EAM (force field) predicts that Co₃Ag₂Al (space group C2/m) has a shear modulus (Hill average) of 42.89 GPa, a Young's modulus (Hill average) of 116.8 GPa, a Poisson's ratio (Hill average) of 0.361, a longitudinal speed of sound in a polycrystal of 4.910 km/s, a transverse speed of sound in a polycrystal of 2.287 km/s and an elastic Debye temperature of 316.9 K.
HSE gives SrCuGa (space group P6₃/mmc) a lowest optical phonon at the zone centre (negative if imaginary) of 67.17 cm⁻¹.
r2SCAN+D3(BJ) predicts that ordered BBr₀.₅I₂.₅ (space group Pm) (at 4 GPa) (remark: without LO-TO splitting) has a highest zone-center phonon frequency of 761 cm-1.
MACE-MPA-0 (machine-learned potential) predicts that ZrNiCuAl (space group F4̄3m) has a longitudinal speed of sound in a polycrystal of 5.574 km/s, a transverse speed of sound in a polycrystal of 2.712 km/s and an elastic Debye temperature of 369.7 K.
r²SCAN predicts that InAl₃N₂As₂ (space group P3m1) (+3.6% shear strain between [1-100] and [11-20]) has a mean distance to the nearest neighbour of 2.143 Å, a shortest distance from N to its first shell of neighbours of 1.877 Å and a longest distance from N to its first shell of neighbours of 2.271 Å.
rev-vdW-DF2 predicts that hafnium monosilicide (space group Cmcm) (on the lattice of TiSi) has a density of states within about 0.2 eV of the Fermi level of 0.227 states/eV per atom and a mean Fermi velocity of 5.871 10⁵ m/s.
r²SCAN gives Ta₂AuZn (space group P4/mmm) (remark: doubtful) a phonon-limited resistivity at 300 K of 17 μΩ cm.
AM05 gives CaMgRh2Ge2 (space group P-3m1) a density of states within about 0.2 eV of the Fermi level of 0.554 states/eV per atom.
PET-OMAD-S (machine-learned potential) predicts that BaRh₂Ga (space group R3̄m) (remark: without LO-TO splitting) has a highest zone-center phonon frequency of 223 cm-1.
HISS gives HfO2 (space group P42/nmc) (+1.2% biaxial strain in the (100) plane) a volume of 11 Å³/atom. When unstrained HfO2 (P21/c) is measured, the volume is 11.53 Å³/atom (diffraction).
GGA-PBEsol gives Sr2LaTaO6 (space group R-3) (remark: without LO-TO splitting) a highest zone-center phonon frequency of 765 cm-1.
r²SCAN gives BaGeP (space group P6̄m2) a volume of 27 Å³/atom.
GGA-PBEsol gives W2IrCu (space group Cmmm) a phonon-limited resistivity at 300 K of 16 μΩ cm.
SCAN gives Ba₄ZnAl (space group P4/mmm) (remark: doubtful) a density of states within about 0.2 eV of the Fermi level of 0.726 states/eV per atom.
r2SCAN+D3(BJ)-ATM predicts that NaHCl₂ (space group Pnnm) has a highest zone-centre vibration of the computed cell of 1029 cm⁻¹.
HSEsol predicts that Ti₂FeIr₂PtAl₂ (space group P4̄m2) has a net magnetic moment of 0.1 μB/atom.
MACE-MPA-0 (machine-learned potential) gives TiZnB (space group P-3m1) a lowest optical phonon at the zone centre (negative if imaginary) of 90.17 cm⁻¹.
r²SCAN predicts that cubic hafnium vanadate (space group Pa3̄) has a lattice constant a of 8.873 Å, a density of 3.731 g/cm³ and a mean distance to the nearest neighbour of 1.730 Å. As measured, it has a = 8.753 Å (diffraction).
r²SCAN gives B20 RuGe (space group P213) (+1% uniaxial strain along [111]) (remark: without LO-TO splitting) a highest zone-center phonon frequency of 299 cm-1.
GGA-PBEsol predicts that rocksalt tin monotelluride (space group Fm3̄m) (-0.75% uniaxial strain along [001]) has a volume of 31 Å³/atom. When unstrained SnTe (Fm-3m) is measured, the volume is 31.11 Å³/atom (diffraction).
HSE predicts that wurtzite gallium(III) phosphide (space group P6₃mc) (-1.5% biaxial strain in the (11-20) plane) has a computed smallest direct gap of 2.059 eV. Experiment gives GaP (P63mc) a band gap of 2.19 eV (nanostructure, film, 10 K, photoluminescence excitation).
LDA gives MgCdZnSe₃ (space group Cm) a volume of 25 Å³/atom.
EAM (force field) predicts that Zr₂CoNi (space group P2₁/m) (+1% biaxial strain in the (001) plane, other dimensions held) (remark: doubtful: it relaxed to a cell whose proportions differ from the given one's by over 8%) has a lowest optical phonon at the zone centre (negative if imaginary) of 39.32 cm⁻¹.
GGA-PBEsol gives Hf₄Nb₄InGa (space group Cmmm) a formation energy of -0.2 eV/atom.
MACE-MPA-0 (machine-learned potential) predicts that MgCdHgZnTe₄ (space group Pm) (remark: without LO-TO splitting) has a highest zone-center phonon frequency of 224 cm-1.
GGA-PBEsol gives CaSi2 (space group P4332) a bulk modulus of 68 GPa.
MACE-MPA-0+D3(BJ) (machine-learned potential) gives BiSb₃Te₆ (space group Pm) a formation energy of -0.2 eV/atom.
GGA-PBEsol gives SrLa₂O₄ (space group Fd3̄m) (remark: doubtful) a mean lattice thermal conductivity at 300 K of 7.560 W/(m K) and a mean lattice thermal conductivity at 300 K with a single isotope of each element of 7.567 W/(m K).
PET-OMAD-S (machine-learned potential) predicts that MgNbPt₂ (space group P4/mmm) has a formation energy of -0.7 eV/atom.
MACE-MPA-0 (machine-learned potential) gives W₆AlGe (space group Pm3̄) a lowest optical phonon at the zone centre (negative if imaginary) of 88.66 cm⁻¹.
MACE-MPA-0 (machine-learned potential) predicts that BaCa2Zn2 (space group Cmmm) (remark: doubtful: it relaxed to a cell whose proportions differ from the given one's by over 8%) has a lowest optical phonon at the zone centre (negative if imaginary) of 45.11 cm⁻¹.
HISS+SOC gives LaYAg₂ (space group P4/mmm) a density of states within about 0.2 eV of the Fermi level of 0.566 states/eV per atom and a mean Fermi velocity of 5.836 10⁵ m/s.